{"formula": "orthorhombic zirconium monogermanide (ZrGe)", "sg": "Pnma", "xc": "r2SCAN meta-GGA", "cell volume per atom [Å³ per atom]": 18.8}
{"formula": "orthorhombic Pt₃IrB₈", "sg": "Fmm2", "xc": "PET-OMAD-S (machine-learned potential)", "cell volume per atom [Å³ per atom]": 9.7}
{"formula": "monoclinic Ag₂RuSOF₄", "sg": "Cm", "xc": "DFT-LDA", "remark": "doubtful: it relaxed to a cell whose proportions differ from the given one's by over 8%", "cell volume per atom [Å³ per atom]": 12.9}
{"formula": "monoclinic AgBaF₆", "sg": "C2/m", "xc": "SevenNet-0 (machine-learned potential)", "remark": "doubtful", "cell volume per atom [Å³ per atom]": 15.7}
{"formula": "rhombohedral VNb₂B₆", "sg": "R3̄m", "xc": "DFT (PBEsol)", "cell volume per atom [Å³ per atom]": 8.7}
{"formula": "cubic SnBa₆GeO₂", "sg": "Fm3̄m", "xc": "AM05", "cell volume per atom [Å³ per atom]": 31.4}
{"formula": "triclinic Sn₄Ge₄SeSTe₆", "sg": "P1̄", "xc": "HSE06 hybrid DFT", "cell volume per atom [Å³ per atom]": 27.9}
{"formula": "CuIrS2", "sg": "P2/m", "xc": "HSE06 hybrid DFT", "cell volume per atom [Å³ per atom]": 16.9}
{"formula": "cubic Rh₃Ru", "sg": "Pm3̄m", "xc": "MACE-MPA-0 (machine-learned potential)", "cell volume per atom [Å³ per atom]": 14.1}
{"formula": "orthorhombic InMoO₄", "sg": "Cmmm", "xc": "DFT (PBEsol)", "cell volume per atom [Å³ per atom]": 12.0}
{"formula": "AlFeNi2C", "sg": "P4/mmm", "xc": "r2SCAN meta-GGA", "remark": "doubtful", "cell volume per atom [Å³ per atom]": 10.6}
{"formula": "Zr2N2O", "sg": "C2/m", "xc": "PET-OMAD-S (machine-learned potential)", "cell volume per atom [Å³ per atom]": 13.6}
{"formula": "monoclinic Y₄Si₅Ge", "sg": "C2/m", "xc": "DFT (PBEsol)", "cell volume per atom [Å³ per atom]": 19.6}
{"formula": "orthorhombic MoHfGe", "sg": "Pnma", "xc": "r2SCAN meta-GGA", "cell volume per atom [Å³ per atom]": 17.1}
{"formula": "FeB-type titanium monosilicide", "sg": "Pnma", "xc": "PET-OMAD-S (machine-learned potential)", "cell volume per atom [Å³ per atom]": 14.5}
{"formula": "ScCo2Mg", "sg": "Cmcm", "xc": "HSE06 hybrid DFT", "cell volume per atom [Å³ per atom]": 14.0}
{"formula": "hcp elemental silver", "xc": "EAM (force field)", "cell volume per atom [Å³ per atom]": 17.0, "experiment": "volume 17.81 Å³/atom (diffraction)"}
{"formula": "Hf2ScRh2In3", "sg": "Ama2", "xc": "r2SCAN meta-GGA", "cell volume per atom [Å³ per atom]": 19.6}
{"formula": "Ce2CoIr3B4C2", "sg": "C222", "xc": "MACE-MPA-0 (machine-learned potential)", "cell volume per atom [Å³ per atom]": 12.3}
{"formula": "orthorhombic HgMgS₂", "sg": "Pna2₁", "xc": "HSE06 hybrid DFT", "cell volume per atom [Å³ per atom]": 24.2}
{"formula": "triclinic Ga₅Al₃N₄P₄", "sg": "P1", "xc": "HSE06 hybrid DFT", "cell volume per atom [Å³ per atom]": 15.1}
{"formula": "orthorhombic MoTa₇", "sg": "Cmmm", "xc": "r2SCAN meta-GGA", "cell volume per atom [Å³ per atom]": 17.8}
{"formula": "tetragonal Au₄RhY₅", "sg": "P4/mmm", "xc": "DFT (PBEsol)", "cell volume per atom [Å³ per atom]": 21.8}
{"formula": "tetragonal Pd₃Pt₄Sb", "sg": "I4/mmm", "xc": "PET-OMat-S (machine-learned potential)", "cell volume per atom [Å³ per atom]": 16.1}
{"formula": "Mg4Pd3Cu", "sg": "C2/m", "xc": "r2SCAN meta-GGA", "cell volume per atom [Å³ per atom]": 15.6}
{"formula": "Sc2As", "sg": "P4/nmm", "xc": "DFT (PBEsol)", "cell volume per atom [Å³ per atom]": 19.3}
{"formula": "orthorhombic AuPd₂Hf₂", "sg": "Cmcm", "xc": "PET-MAD-S 1.6 (machine-learned potential)", "remark": "doubtful", "cell volume per atom [Å³ per atom]": 17.9}
{"formula": "orthorhombic Cu₂CaO₃", "sg": "Pmmn", "xc": "DFT (PBEsol)", "cell volume per atom [Å³ per atom]": 11.8}
{"formula": "orthorhombic W₃V", "sg": "Immm", "xc": "r²SCAN+SOC", "cell volume per atom [Å³ per atom]": 15.2}
{"formula": "orthorhombic PdCrV₂", "sg": "Ama2", "xc": "SOGGA", "remark": "doubtful", "cell volume per atom [Å³ per atom]": 13.0}
{"formula": "rhombohedral CoFe₄Mn₂", "sg": "R3m", "xc": "r2SCAN meta-GGA", "cell volume per atom [Å³ per atom]": 12.6}
{"formula": "monoclinic Ta₃Zr₂Si₄", "sg": "P2₁/c", "xc": "MACE-MPA-0 (machine-learned potential)", "cell volume per atom [Å³ per atom]": 16.8}